Computed values

According to r²SCAN, Ni4Sn3Bi [Cm] has a volume of 17.5 Å³/atom.
At the r²SCAN level, YLuH2O2S2 [Pm] shows a volume of 15.1 Å³/atom.
According to GGA-PBEsol, ordered Cs0.5Rb1.5PBr5 [Pmm2] has a theoretical smallest direct gap of 2.457 eV.
According to MACE-MPA-0 (machine-learned potential), LaZn2GaAl [Imm2] (biaxially strained by -0.5% in the (001) plane) has an energy relative to the unstrained cell of 0.315 meV/atom and a mean in-plane stress, positive in tension of -0.506 GPa.
According to GW (G0W0@HSE06), ordered SnPbS0.5Se1.5 [P3m1] (at 4.5 GPa) has a theoretical smallest direct gap of 0.792 eV.
According to HSE, BaMg2P2O8 [P-3] has a volume of 15.3 Å³/atom.
According to BEEF-vdW, ordered LaCd0.5Zn0.5BiO [P-4m2] has an elastic constant C11 of 100.9 GPa, an elastic constant C12 of 31.78 GPa, an elastic constant C13 of 26.40 GPa, an elastic constant C33 of 58.49 GPa and an elastic constant C44 of 0.15 GPa.
According to r²SCAN, HfAl2F8 [C2/m] has a theoretical band gap of 2.87 eV.
According to HSE, MgVO3 [Cmcm] (-3% (010) biaxial strain, out-of-plane dimension fixed) has an onset of strong absorption (10 per μm) of 4.331 eV, a reflectance at 589 nm of 8.146 %, a refractive index at 589 nm of 1.799, an extinction coefficient at 589 nm of 0.000, a refractive index at 193 nm of 2.101 and an extinction coefficient at 193 nm of 0.003.
At the optPBE-vdW level, Sn3SeTe2 [P-3m1] shows a volume of 31.8 Å³/atom.
According to HSE, ordered Sc0.25Ga0.25Al0.5N [C2/m] has a mean distance from the Sc site to its 6 nearest neighbours of 2.177 Å.
At the r²SCAN level, Sr8NbRuO12 [R-3] shows a density of states within about 0.4 eV of the Fermi level of 0.132 states/eV per atom, a spin polarisation near the Fermi level of -98.62 % and a largest spin moment on one atom of 0.775 μB.
According to GGA-PBEsol, C54 TiGe2 [Fddd] (+2% uniaxial strain along [100]) has a density of states within about 0.2 eV of the Fermi level of 0.353 states/eV per atom, an energy relative to the unstrained cell of 3.924 meV/atom and a uniaxial stress, positive in tension of 4.117 GPa.
According to GGA-PBEsol, BeMnSe2 [I-42d] has a theoretical smallest direct gap of 1.820 eV.
At the r²SCAN level, ZrFe5B2 [Immm] shows a net moment of 1.36 μB/atom.
According to rSCAN, SnP2 [Pa-3] has a density of states within about 0.4 eV of the Fermi level of 0.192 states/eV per atom.
According to MACE-MPA-0 (machine-learned potential), Mn5Ru [Amm2] (remark: without LO-TO splitting) has a top optical phonon of 221 cm-1.
At the r²SCAN+D3(BJ) level, ZrSnSe2Te2 [P-3m1] shows an energy of formation of -0.82 eV/atom.
According to r²SCAN, Ba2WO5 [Pnma] has a theoretical band gap of 3.21 eV. Measurements on Ba2WO5 (Pnma) find a band gap of 3.9 eV (powder, UV-vis diffuse reflectance).
According to r²SCAN, LaIrGa5 [P4/mmm] has a density of 8.286 g/cm³, a mean distance to the nearest neighbour of 2.722 Å, a lattice constant a of 4.407 Å, a lattice constant c of 7.013 Å and a mean distance from the Ir site to its 8 nearest neighbours of 2.570 Å.
According to HSE, ordered W0.25Mo0.75S0.5Se1.5 [P3m1] has a theoretical smallest direct gap of 1.370 eV.
According to r²SCAN+rVV10, MnV2B4 [Immm] (with the lattice vectors of MnFe2B4) has a density of states within about 0.2 eV of the Fermi level of 0.325 states/eV per atom, a spin polarisation near the Fermi level of 3.84 %, a largest spin moment on one atom of 1.952 μB and an orbital moment of the most magnetic element of -0.008 μB.
At the GGA-PBEsol level, ordered MgSi0.25Ge0.75P0.5As1.5 [P1] (uniaxially strained by -0.75% along [001]) shows a hole mass (harmonic mean over directions) of 0.203 m_e, an energy relative to the unstrained cell of 0.273 meV/atom and a uniaxial stress, positive in tension of -0.482 GPa.
At the PET-MAD-S 1.6 (machine-learned potential) level, AuCu2GeTe4 [I-42m] (+3% biaxial strain in the (001) plane) shows a volume of 28.0 Å³/atom.